1. Mn2CrLi4P3 (space group C2/m): DFT-r2SCAN heat of formation -0.7 eV/atom
2. Ti2NiAs2 (space group P63/mmc): DFT-PBE rigidity modulus 57 GPa, modulus of elasticity 150 GPa
3. EuCu5 (space group P6/mmm): DFT-r2SCAN magnetic moment 1.2 μB/atom; vs measured: saturation moment per atom = 1.167 μB (single crystal, 2 K, saturation magnetisation)
4. cristobalite-type PON (space group I2_12_12_1): DFT-PBE theoretical E_g^dir 5.46 eV
5. Pd3S4Cl2 (space group C2/m): rev-vdW-DF2 cell volume per atom 20 Å³/atom
6. KCuPdO2 (space group Imma): DFT-r2SCAN heat of formation -0.9 eV/atom
7. BiTiCa (space group P4/nmm): DFT-r2SCAN heat of formation -0.6 eV/atom
8. BiMnRb (space group P4/nmm): r2SCAN+rVV10 heat of formation -0.4 eV/atom
9. PbLaMgOsO6 (space group R3): DFT-r2SCAN mass per unit volume 8.73 g/cm^3, E_coh 5.60 eV/atom
10. AgBa2LiAs2 (space group P-6m2): r2SCAN+rVV10 heat of formation -1.1 eV/atom
11. Ba12Cr10O25(BO3)2 (space group P-6): r2SCAN+U cell volume per atom 15 Å³/atom
12. ZrHfCs2Te6 (space group Fm-3m): DFT-r2SCAN rigidity modulus 21 GPa, modulus of elasticity 53 GPa
13. WTi2N3 (space group P-62m): DFT-r2SCAN mass per unit volume 9.09 g/cm^3, E_coh 6.59 eV/atom, D(E_F) 0.51 per eV per atom
14. Pd2ZnAs (space group Cmcm): DFT-r2SCAN mass per unit volume 9.37 g/cm^3, decomposition energy (negative if stable) 95 meV/atom, E_coh 3.52 eV/atom, D(E_F) 0.37 per eV per atom
15. χ-Co3W: DFT-r2SCAN heat of formation 0.1 eV/atom
16. Na2CdGeS4 (space group Pc): DFT-PBE magnetic moment 0.0 μB/atom
17. SO2F2 (space group P4_12_12): r2SCAN+D4 heat of formation -1.7 eV/atom
18. AlNiKF6 (space group C2/m): r2SCAN+rVV10 magnetic moment 0.0 μB/atom
19. Ti2Ca3O7 (space group I4/mmm): DFT-r2SCAN mass per unit volume 3.79 g/cm^3, decomposition energy (negative if stable) 44 meV/atom, E_coh 6.32 eV/atom; vs measured: Ti2Ca3O7 (Cmc21): density = 3.75 g/cm³ (annealed at 1200 C)
20. FeMn4H (space group I4/mmm): DFT-r2SCAN cell volume per atom 12 Å³/atom
21. Bi2RbBrF6 (space group P-3m1): DFT-HSE06 theoretical E_g 5.2 eV
22. FeMnO3 (space group Cc): r2SCAN+U maximum altermagnetic spin splitting 0.23 eV, avg. altermagnetic splitting ΔE_avg 0.063 eV, E(lowest non-altermagnetic order) − E(lowest altermagnetic order) 7.0 meV per magnetic atom
23. AlNiMnMg (space group F-43m): DFT-r2SCAN cell volume per atom 14 Å³/atom
24. Mg2Sm3N5S2 (space group P4mm): r2SCAN+rVV10 mass per unit volume 5.17 g/cm^3
25. TiMn2Mg3O6 (space group C2): r2SCAN+U maximum on-site magnetic moment 4.20 μ_B, magnetisation μ_0M 0.77 T, energy advantage of parallel spin alignment over the best alternative arrangement -140 meV per magnetic atom
26. CoMnGe (space group P4/nmm): DFT-r2SCAN magnetic moment 0.0 μB/atom; vs measured: CoMnGe (Pnma): net moment = 1.38 μB/atom
27. AuCsF2 (space group I4/mcm): DFT-r2SCAN magnetic moment 0.0 μB/atom
28. FeCsO2 (space group I-42d), double counting: following, kelvin: 600: PBEsol+DMFT at 600 K, paramagnetic DMFT gap in the paramagnetic phase 3.9 eV, maximum persistent local magnetic moment along one axis in the paramagnetic state (DMFT) 4.6 μ_B, largest equal-time local moment ⟨m_z²⟩^(1/2) from dynamical mean-field theory (DMFT) 4.67 μ_B
29. V2O5 (space group R-3m): DFT-r2SCAN mass per unit volume 2.76 g/cm^3, decomposition energy (negative if stable) 46 meV/atom, E_coh 5.79 eV/atom; vs measured: V2O5 (orthorhombic, Pmmn): density = 3.35 g/cm³ (theoretical density), cohesive energy = 3802 kJ/mol (atomization energy at 0 K)
30. Sr2ThP2 (space group R-3m): r2SCAN+rVV10 mass per unit volume 4.70 g/cm^3, decomposition energy (negative if stable) 35 meV/atom, E_coh 4.78 eV/atom, D(E_F) 0.46 per eV per atom
31. CrNiLi2O4 (space group Imma): DFT-r2SCAN theoretical E_g 0.0 eV
32. cubic CrN, NSP calculation: DFT-PBE mass per unit volume 6.61 g/cm^3, E_coh 4.91 eV/atom, D(E_F) 1.80 per eV per atom; vs measured: CrN (fcc, Fm-3m): density = 6.12 g/cm³; CrN (rock-salt, Fm-3m): cohesive energy = 5.15 eV per atom